First-principles data

Within PBEsol, CoMo2 (Fm-3m) (at 10 GPa) is found to have a density of states within about 0.2 eV of the Fermi energy of 1.273 states/eV per atom and a mean Fermi velocity ⟨vF⟩ of 3.397 10⁵ m/s.
Experimentally, TiO2 (anatase, I41/amd) at ambient pressure has a smallest direct gap of 3.98 eV (experiment quoted from earlier work). Within GW (G0W0@PBE), anatase TiO2 (I41/amd) (at 9 GPa) is found to have a calculated min. direct gap of 4.015 eV.
Within PET-OMat-S (machine-learned potential), GaIn3SbAs3 (R3m) is found to have a K0 of 47 GPa.
Within EAM (force field), CoFe (P-3m1) (-1.5% biaxial strain in the (10-10) plane) is found to have an E(ε) − E(0) of 3.159 meV/atom and an average of the two in-plane principal stresses (tension taken as positive) of -3.099 GPa.
Within PBEsol, Pt3N (P6_322) is found to have a formation energy per atom of 0.65 eV per atom.
NbVRb2O6 (Fm-3m) was studied in rSCAN, where its calculated min. direct gap equals 0.817 eV.
PtTi3Si4 (Pm) (uniaxial strain ε = -1% along [001]) was studied in PET-OMat-S (machine-learned potential), where its average volume per atom equals 14.9 Å³ per atom.
ordered RuGe0.5Si0.5 (P4/mmm) ((110) plane strained biaxially by +2%) was studied in WC, where its density of states within about 0.2 eV of the Fermi energy equals 0.180 states/eV per atom and its mean Fermi velocity ⟨vF⟩ equals 7.524 10⁵ m/s.
In the lab, BaPS3 (P21/c) shows a band gap of 4.3 eV (powder, 295 K, UV-vis diffuse reflectance). BaPS3 (P2_1/c) was studied in HSE06@PBE, where its calculated energy band gap equals 4.22 eV.
When Si3N4 (amorphous) is measured, the electron mass is 0.5 m_e (film, approximate value). Within vdW-DF-cx, alpha-Si3N4 (P31c) (+2.4% biaxial strain in the (0001) plane) is found to have a CBM effective mass of 0.73 m_0.
Hg2K2PSb (P-6m2) was studied in PBE, where its formation energy per atom equals -0.30 eV per atom.
Ca2ZrSnO6 (I4/m) was studied in r2SCAN, where its calculated energy band gap equals 4.89 eV.
Ge2Bi2Te5 (Cm) was studied in HSE06@PBE, where its calculated min. direct gap equals 0.569 eV.
Within PBE, PbGe (F-43m) is found to have a cell length a of 6.439 Å, a D_calc of 6.962 g/cm^3 and a ⟨dNN⟩ of 2.788 Å.
Within GLLB-SC, a 2D sheet of Bi2Sb4Se6Te3 (biaxial strain ε∥ = +2.4%) is found to have a CBM effective mass of 0.12 m_0.
In the lab, NbBaO3 (Pm-3m) shows a volume of 13.18 Å³/atom (diffraction). cubic perovskite NbBaO3 (Pm-3m) was studied in PBEsol, where its average volume per atom equals 13.5 Å³ per atom.
As measured, Ta2Mg4O9 (P-3c1) has a volume of 10.82 Å³/atom (diffraction). Within MACE-MPA-0 (machine-learned potential), corundum-type Ta2Mg4O9 is found to have an average volume per atom of 11.2 Å³ per atom.
Within PBEsol, CuAu-type In0.5Ga0.5As is found to have an average volume per atom of 25.4 Å³ per atom.
Within PBE, a 2D sheet of ordered In0.75Ga0.25Se (+4.8% in-plane uniaxial strain perpendicular to the shortest lattice vector, other dimensions fixed) (remark: doubtful) is found to have a harmonic mean of the directional hole effective masses of 2.037 m_0.
Mo2WTaN4 (P3m1) (uniaxial strain ε = -1% along [0001]) was studied in vdW-DF-C09, where its calculated energy band gap equals 0.00 eV.
Within GFN1-xTB (tight binding), ordered TiTe0.25S0.75 (P-6m2) (shear strain of +3% between the [1-100] and [11-20] directions) is found to have a calculated energy band gap of 0.00 eV.
As measured, SrCl2 (Fm-3m) has an electronic permittivity of 2.86 (Lorentz-oscillator analysis of infrared reflectivity) and a refractive index of 1.65 (at 589 nm). Within PBEsol, SrCl2 (P4_2/mnm) is found to have an ε∞ (isotropic average) of 2.647, a n∞ (orientational average) of 1.627 and a double refraction (ne − no) of 0.034.
Ti3Ir3GeSi2 (P-6) (+2% biaxial strain in the (0001) plane, other dimensions held) was studied in PET-OMAD-S (machine-learned potential), where its E(ε) − E(0) equals 17.19 meV/atom and its average of the two in-plane principal stresses (tension taken as positive) equals 9.012 GPa.
Within PBE, ZnCdCa2O4 (Cm) is found to have an average distance from the Ca site to its 4 nearest neighbors of 2.274 Å.
Within LAK, Sn2SiGeO8 (Pmmn) (remark: doubtful: it includes the strain energy of another functional's geometry) is found to have a formation energy per atom of -2.10 eV per atom.
As measured, FeNiAg2F7 (Imma) has a saturation moment per atom of 0.191 μB (spontaneous moment, extrapolated to 0 K, magnetisation). Within r2SCAN, FeNiAg2F7 (Imma) is found to have a magnetic moment of 0.27 μB/atom.
Within PET-OMAD-S (machine-learned potential), Cd4SSeTe2 (Pm) is found to have a K0 of 47 GPa.
Within CHGNet 0.3.0 (machine-learned potential), PtRuBe2 (P4/mmm) is found to have an average volume per atom of 11.1 Å³ per atom.
ordered Ge0.5Si0.5O2 (P2_1) ((001) plane strained biaxially by -1.5%) was studied in PET-OMat-S (machine-learned potential), where its average volume per atom equals 15.0 Å³ per atom.
Within TPSS, ZnZrSi (P-62m) is found to have a density of states within about 0.2 eV of the Fermi energy of 0.301 states/eV per atom.
hcp Ag (P6_3/mmc) ((11-20) plane strained biaxially by +0.75%) was studied in r2SCAN, where its density of states within about 0.2 eV of the Fermi energy equals 0.277 states/eV per atom and its mean Fermi velocity ⟨vF⟩ equals 13.85 10⁵ m/s.
Within LDA, Sn3GeSi2N8 (Pm) ((100) plane strained biaxially by -1%) is found to have a CBM effective mass of 0.26 m_0.